## AlKS₂ (I4̄2d, #122)
r2SCAN results
volumetric mass density: 2.158 g/cm3
nearest-neighbor distance averaged over all atoms: 2.481 angstrom
unit cell dimension a: 6.849 angstrom
lattice constant c: 8.543 angstrom
mean distance d_avg of the 2 nearest atoms from the S site: 2.261 angstrom

## Mo₂Ni₆Ru₃W (C2/m, #12)
r2SCAN results
volumetric mass density: 11.46 g/cm3
nearest-neighbor distance averaged over all atoms: 2.561 angstrom
unit cell dimension a: 9.137 angstrom
b: 5.135 angstrom
lattice constant c: 6.373 angstrom
conventional unit cell angle β: 92.21 °

## Au₂InPdSn₂ (R3m, #160)
r2SCAN results
volumetric mass density: 10.47 g/cm3
nearest-neighbor distance averaged over all atoms: 2.731 angstrom
unit cell dimension a: 4.508 angstrom
lattice constant c: 23.05 angstrom
mean distance d_avg of the 10 nearest atoms from the Pd site: 3.006 angstrom

## AlPt₂SrZn (I4̄m2, #119)
r2SCAN results
volumetric mass density: 9.596 g/cm3
nearest-neighbor distance averaged over all atoms: 2.687 angstrom
unit cell dimension a: 4.190 angstrom
lattice constant c: 11.24 angstrom
mean distance d_avg of the 4 nearest atoms from the Zn site: 2.543 angstrom

## O₄ScY₇ (C2, #5)
r2SCAN results
volumetric mass density: 5.163 g/cm3
nearest-neighbor distance averaged over all atoms: 2.323 angstrom
unit cell dimension a: 6.662 angstrom
b: 10.62 angstrom
lattice constant c: 6.656 angstrom
conventional unit cell angle β: 92.02 °

## CdPdTi₆ (Pm3̄, #200)
r2SCAN results
volumetric mass density: 6.279 g/cm3
nearest-neighbor distance averaged over all atoms: 2.579 angstrom
unit cell dimension a: 5.115 angstrom
mean distance d_avg of the 12 nearest atoms from the Cd site: 2.875 angstrom

## Ag₂SrZn₂ (I4/mmm, #139)
PBEsol results
volumetric mass density: 6.889 g/cm3
nearest-neighbor distance averaged over all atoms: 2.727 angstrom
unit cell dimension a: 4.505 angstrom
lattice constant c: 10.31 angstrom
mean distance d_avg of the 16 nearest atoms from the Sr site: 3.422 angstrom

## CaFeO2 (P4/mmm)
r2SCAN results
volumetric mass density: 4.484 g/cm3
nearest-neighbor distance averaged over all atoms: 2.076 angstrom
unit cell dimension a: 3.869 angstrom
lattice constant c: 3.164 angstrom
mean distance d_avg of the 4 nearest atoms from the Fe site: 1.935 angstrom
experimental value: a = 3.891, c = 3.354 Å (diffraction)

## SSc₂Te₂ (R3̄m, #166)
r2SCAN+D3(BJ) results
volumetric mass density: 4.845 g/cm3
nearest-neighbor distance averaged over all atoms: 2.776 angstrom
unit cell dimension a: 3.911 angstrom
lattice constant c: 29.27 angstrom
mean distance d_avg of the 6 nearest atoms from the Sc site: 2.781 angstrom

## CaO₆Pb₂W (C2/m, #12)
HSE06 results
volumetric mass density: 8.564 g/cm3
nearest-neighbor distance averaged over all atoms: 2.071 angstrom
unit cell dimension a: 9.900 angstrom
b: 5.786 angstrom
lattice constant c: 6.008 angstrom
conventional unit cell angle β: 124.2 °

## CuInSn (P42/mmc)
r2SCAN results
volumetric mass density: 7.689 g/cm3
nearest-neighbor distance averaged over all atoms: 2.752 angstrom
unit cell dimension a: 4.476 angstrom
lattice constant c: 6.406 angstrom
mean distance d_avg of the 8 nearest atoms from the Cu site: 2.752 angstrom

## Ag₂InSb (Pmmm, #47)
PBEsol results
volumetric mass density: 8.440 g/cm3
nearest-neighbor distance averaged over all atoms: 2.888 angstrom
unit cell dimension a: 3.171 angstrom
b: 4.828 angstrom
lattice constant c: 5.812 angstrom
mean distance d_avg of the 6 nearest atoms from the Ag site: 2.894 angstrom